First-principles data

rev-vdW-DF2 gives In3GaSe3S (R3m) a volume of 27.8 A^3/atom. MACE-MPA-0 (machine-learned potential) predicts that URuSn5 (P4/mmm) has a B0 of 88 GPa. r2SCAN+D3(BJ) gives Sr2NiO2Br2 (I4/mmm) (spins alternating (001) planes) (remark: doubtful: it includes the strain energy of another functional's geometry) a relative energy E_rel (FM-initialized state taken as zero) of 1.67 meV per Ni atom. GGA-PBEsol predicts that Ce5P4S (Immm, no. 71) has a volume of 23.1 A^3/atom. r2SCAN+rVV10 gives In3B5N5As3 (P3m1, no. 156) a density ρ of 5.599 g/cc, an average nearest-neighbor distance ⟨dNN⟩ of 1.985 angstrom, a cell length a of 2.930 angstrom, a cell length c of 27.65 angstrom and an average distance from the In site to its first coordination shell of 2.649 angstrom. GGA-PBEsol predicts that W2GaC (R3m, no. 160) (constrained to the Nb2GaC lattice) has an elastic stiffness c13 of 96.14 GPa, an elastic stiffness c33 of 243.2 GPa, an elastic stiffness c44 of 74.02 GPa, a VRH Poisson's ratio of 0.268, a longitudinal sound velocity vl (polycrystalline) of 4.281 km s⁻¹ and a speed of sound (shear waves, polycrystal) of 2.409 km s⁻¹. HSE predicts that Zn2SbTi3O8 (R-3m, no. 166) has a heat of formation of -2.11 eV per atom. GGA-PBEsol predicts that zinc-blende HgSe has a volume of 29.0 A^3/atom. When it is measured, the volume is 27.98 Å³/atom (diffraction). SevenNet-0 (machine-learned potential) gives K2ZnH4 (I4/mmm, no. 139) (remark: without LO-TO splitting) a highest-frequency Γ mode without LO–TO splitting of 1170 cm⁻¹. HSE predicts that BaHfBi2O8 (C2/m, no. 12) (remark: doubtful) has a harmonic mean of the directional hole effective masses of 5.629 mₑ. PBEsol0 gives FeGaI6 (Cm, no. 8) a theoretical band-gap energy of 2.82 eV. BEEF-vdW predicts that C23H11F5Te2S2 (P-1, no. 2) (remark: doubtful) has a harmonic mean of the directional hole effective masses of 4.459 mₑ.